DFT results

Within HISS, tetragonal Zr4NS (I4_1md, No. 109) is found to have a computed electronic band gap of 0.00 eV. Al2PAs (P-6m2) was studied in LDA, where its computed electronic band gap equals 0.00 eV. Within HSE06, the monoclinic Ta2Pt4Ni3(0 0 1) surface (C2/m, No. 12) (slab thickness = 15.1 Å) is found to have a computed electronic band gap of 0.00 eV. tetragonal La5Cu4Zn (P4/mmm, No. 123) was studied in HSEsol, where its computed electronic band gap equals 0.00 eV. trigonal InSiTe3 (P-31m, No. 162) was studied in GW (G0W0@r2SCAN), where its computed electronic band gap equals 1.07 eV. Within HSE06, a thin (101)-oriented layer of Fe3Pt2Pd (film thickness ca. 10 Å, Miller indices {301} in the underlying tetragonal lattice, Ag substitution at the outermost Pt positions) is found to have a computed electronic band gap of 0.00 eV. the tetragonal HfRhPtIn(1 0 0) surface (I-4m2, No. 119) (slab thickness = 6.3 Å) was studied in r2SCAN, where its computed electronic band gap equals 0.00 eV. orthorhombic BaMgAuGe2 (F222, No. 22) was studied in LDA, where its computed electronic band gap equals 0.00 eV. Within HSE06, trigonal CsNaHgF6 (P312, No. 149) (remark: doubtful: the cells may differ in a second way, such as a distortion that only some of them made, so their differences needn't come from the stated change) is found to have a computed electronic band gap of 0.00 eV. Within HSE06, a freestanding sheet of orthorhombic PtS2 (Pbca, No. 61) (N = 3 layers) is found to have a computed electronic band gap of 2.34 eV. In experiments on PtS2 (1T layered, P-3m1), the band gap is 1.03 eV (few layers, film, 3.8 nm, 77 K, STS). Within HSE06, the (110) surface of FePt5Zn4 (P4/mmm) (7.9 Å film) is found to have a computed electronic band gap of 0.00 eV. Within LDA, rhombohedral CaNiO3 (R-3c, No. 167) is found to have a computed electronic band gap of 0.00 eV. Within HSE06, the tetragonal LaPd2SbP(1 0 0) surface (P4/nmm, No. 129) (slab thickness = 4.5 Å) is found to have a computed electronic band gap of 0.00 eV. the monoclinic K2N2F(0 1 0) surface (C2/m, No. 12) (slab thickness = 5.7 Å) was studied in HSE06, where its computed electronic band gap equals 0.00 eV. orthorhombic BaPd2Cd (Pmmn, No. 59) was studied in HSE06, where its computed electronic band gap equals 0.00 eV. Within r2SCAN+rVV10, a freestanding sheet of trigonal FePd2O6 (P-31m, No. 162) (N = 3 layers) is found to have a computed electronic band gap of 0.00 eV.